Calculated properties

rev-vdW-DF2 run on NbWMo₂S₈ in Pmm2, neutral W on the Mo site (site 2 of 2), 24-atom cell finished: DOS near EF (about ±0.4 eV) = 0.236 states/eV per atom
PBE+D3 run on InAl2N3 in P3m1, (11-20) surface, 8.1 Å film finished: E_vac − E_VBM = 5.1 eV
SevenNet-0 (machine-learned potential) run on CoNiGeSi in Pmm2 finished: formation energy from the elements = -0.3 eV/atom
DFT-r2SCAN run on CaCuP in P6₃/mmc finished: a = 4.014 Å, lattice constant c = 7.902 Å; vs experiment: a = 4.056, c = 7.805 Å (powder XRD)
DFT-PBEsol run on Mn₂InB₂ in Cmmm finished: volume = 10 Å³ per atom
DFT-r2SCAN run on Ti4Co3IrSb4 in P-43m finished: directionally averaged hole effective mass (harmonic mean) = 0.664 mₑ, TiCoSb–TiIrSb mixing energy (F4̄3m endmembers as reference) = 17.15 meV per atom
DFT-PBEsol run on VSi₂, (0001)-oriented slab, about 8 Å thick, with Cr for the outermost V finished: avg. NN distance rNN = 2.418 Å, z_max − z_min of the atomic positions = 6.434 Å, separation between a replacement atom and the closest atom in the rest of the thin film = 2.326 Å
DFT-PBEsol run on MgTa2O6 in P42/mnm finished: formation energy from the elements = -3.0 eV/atom